Calculated properties

MACE-MPA-0 (machine-learned potential) gives Hf2O6PbSr (No. 51) (ordered Pmma structure with 33% unlike-atom pairs) a mean atomic volume of 14.1 Å^3/atom.
DFT (PBEsol) gives Ti5Mo4Fe (P4/mmm) a mean atomic volume of 14.7 Å^3/atom.
DFT (PBEsol) predicts that Au2LaLuO6 (No. 155) has a mean atomic volume of 13.1 Å^3/atom.
MACE-MPA-0 (machine-learned potential) predicts that Pd5Pt (No. 189) has a mean atomic volume of 15.6 Å^3/atom.
r2SCAN meta-GGA predicts that TaTiW4 (No. 12) has a mean atomic volume of 16.3 Å^3/atom.
rVV10 gives CTe2 (No. 205) (at p = 2 GPa) a mean atomic volume of 30.5 Å^3/atom.
r2SCAN meta-GGA gives Ti2Fe3Al (P4/mmm) (+3% uniaxial strain along [001]) a mean atomic volume of 12.5 Å^3/atom.
WC predicts that Zr2S3 (C2/m) has a mean atomic volume of 19.8 Å^3/atom.
rev-vdW-DF2 gives Al2NP (R3m) (-0.8% biaxial strain in the (10-10) plane) a mean atomic volume of 15.0 Å^3/atom.
r2SCAN+SOC predicts that Ta3W2 (No. 139) has a mean atomic volume of 17.0 Å^3/atom.
DFT-LDA gives C16H6Cl2N4 (No. 14) (at p = 2 GPa) a mean atomic volume of 9.4 Å^3/atom. When C16H6Cl2N4 (P21/c) at ambient pressure is measured, the volume is 11.69 Å³/atom (296 K, diffraction).
DFT (PBEsol) gives CdS2Zn (No. 156) (biaxially strained by -1% in the (0001) plane) a mean atomic volume of 21.7 Å^3/atom.